{"formula": "Ti2C", "sg": "R-3m", "case": "(10-14) surface", "xc": "r²SCAN", "work function [eV]": 3.85}
{"formula": "Ga₂V₃C", "sg": "P4₁32, no. 213", "case": "interstitial F (Fᵢ)", "xc": "r²SCAN", "binding energy of one added F atom [eV]": -0.16, "volume that one added F atom takes up [Å³]": 12.1, "change of the cell's net moment with one F atom added [μB]": 0.00}
{"formula": "Au₅Pm₃", "sg": "Cmcm, no. 63", "xc": "r²SCAN", "density [g/cm³]": 12.61, "energy above competing phases [meV/atom]": 40, "states at Fermi level [per eV per atom]": 0.62}
{"formula": "Al₄FeTh₂Ge₂", "sg": "I4/mmm, no. 139", "xc": "r²SCAN", "volume [Å³ per atom]": 19.9}
{"formula": "HfB", "sg": "Cmcm, no. 63", "xc": "r²SCAN", "formation energy [eV per atom]": -0.78, "lab value": "HfB (phase not stated): formation enthalpy = -47 kcal/mol (298 K)"}
{"formula": "Nb₃ZrC", "sg": "Pnma, no. 62", "xc": "r²SCAN", "net magnetic moment [μB per atom]": 0.00}
{"formula": "Bi₃ScBa₃", "sg": "Cmce, no. 64", "case": "Zn-for-Sc substitution (Zn_Sc)", "xc": "r2SCAN+rVV10, against HSE06's band edges", "defect's acceptor level, above the valence-band top [eV]": 0.24, "defect's deepest level, from the nearer band edge [eV]": 0.24}
{"formula": "(201̄)-oriented monoclinic VTe₂ surface", "xc": "r2SCAN+rVV10", "work function [eV]": 5.18, "lab value": "VTe2 (P-3m1): work function = 4.7 eV (film, 1 layer, (001) face, 300 K, synchrotron photoemission)"}
{"formula": "Ca8Ti8Te7SO48", "sg": "P312", "xc": "r2SCANh", "formation energy [eV per atom]": -2.43}
{"formula": "GaIr₇", "sg": "Fm3̄m, no. 225", "xc": "r²SCAN", "net magnetic moment [μB per atom]": 0.00}
{"formula": "ZrHfO", "sg": "P3̄1m, no. 162", "xc": "r²SCAN", "surface energy of the lowest termination of the easiest face [J/m²]": 1.39, "work function of the lowest termination of the easiest face [eV]": 4.17}
{"formula": "(101̄)-oriented Sr₅As₂P₆ surface", "sg": "C2/m, no. 12", "xc": "the study of adsorption in HSE06 (starting from r2SCAN+rVV10's structures)", "adsorption energy of O by HSE06 [eV]": -0.25}
{"formula": "Sn₂Rb₂O₃", "sg": "R3̄m, no. 166", "xc": "HSE", "calculated least direct gap [eV]": 1.65, "calculated band gap with spin-orbit coupling [eV]": 1.55}
{"formula": "(102)-oriented CuLaSbO surface", "sg": "P4/nmm, no. 129", "xc": "r²SCAN", "work function [eV]": 3.96}
{"formula": "Al₅LiO₈", "sg": "F4̄3m, no. 216", "xc": "r2SCAN+rVV10", "bulk modulus [GPa]": 201}
{"formula": "Ni₁₂Pr₂Ge₇", "sg": "P6̄, no. 174", "xc": "r²SCAN", "remark": "4f moments left out", "net magnetic moment [μB per atom]": 0.00}
{"formula": "(011̄2)-oriented IrRu₂Ba₃O₉ surface", "sg": "R3̄m, no. 166", "xc": "r²SCAN", "surface energy [J/m²]": 1.04}
{"formula": "InBa₂SbSe₅", "sg": "Cmc2₁, no. 36", "case": "neutral Se monovacancy (V_Se), Se-rich growth conditions", "xc": "r2SCAN+rVV10", "formation energy [eV]": 2.12}
{"formula": "Nb4AlGeC2", "sg": "P-6m2", "xc": "r²SCAN", "shear modulus [GPa]": 106, "Young's modulus [GPa]": 269}
{"formula": "KNaNdNbO5", "sg": "P4/nmm", "xc": "r2SCAN+rVV10", "remark": "4f moments left out", "net magnetic moment [μB per atom]": 0.00}
{"formula": "Ca3PdN", "sg": "Pm-3m", "xc": "r2SCAN+rVV10", "density [g/cm³]": 3.71, "energy above competing phases [meV/atom]": 56, "cohesive energy [eV/atom]": 3.93, "states at Fermi level [per eV per atom]": 0.47}
{"formula": "(100)-oriented Cu₂SrO₄ surface", "sg": "P4/mnc, no. 128", "xc": "r²SCAN", "surface energy [J/m²]": 0.44}
{"formula": "(201)-oriented Pt₂CaGe₂ surface", "sg": "P4/nmm, no. 129", "xc": "r²SCAN", "work function [eV]": 3.88}
{"formula": "Pd₃CaBa₂O₆", "sg": "Fmmm, no. 69", "xc": "GW (G₀W₀@r2SCAN)", "calculated band gap [eV]": 3.10}
{"formula": "Al₃₁NiO₄₈", "sg": "P1, no. 1", "xc": "r²SCAN", "bulk modulus [GPa]": 255}
{"formula": "RuBiTe", "sg": "P2₁/c, no. 14", "xc": "G0W0 with spin-orbit coupling", "calculated band gap [eV]": 0.70}
{"formula": "(111̄)-oriented Ga₈Ag₁₆B₈Se₃₁S surface", "sg": "P1, no. 1", "xc": "r²SCAN", "surface energy [J/m²]": 0.29}
{"formula": "WTi₂Si₂", "sg": "P4/mbm, no. 127", "xc": "r²SCAN", "calculated band gap [eV]": 0.00}
{"formula": "InScF₆", "sg": "R3̄, no. 148", "xc": "an optimally tuned hybrid (PBE-based)", "tuned share of exact exchange at short range [%]": 43.0, "spread of the Wannier function that it's tuned on [Å²]": 0.63}
{"formula": "arsenopyrite FeAsS", "xc": "r²SCAN", "net magnetic moment [μB per atom]": 0.00}
{"formula": "Fe5Co2", "sg": "R-3m", "xc": "OFR2", "net magnetic moment [μB per atom]": 2.34}
{"formula": "P", "sg": "C2/m, no. 12", "xc": "r2SCAN+rVV10", "calculated band gap [eV]": 2.82, "lab value": "P (bulk phosphorene (black phosphorus)): band gap = 0.3 eV (298 K, bulk)"}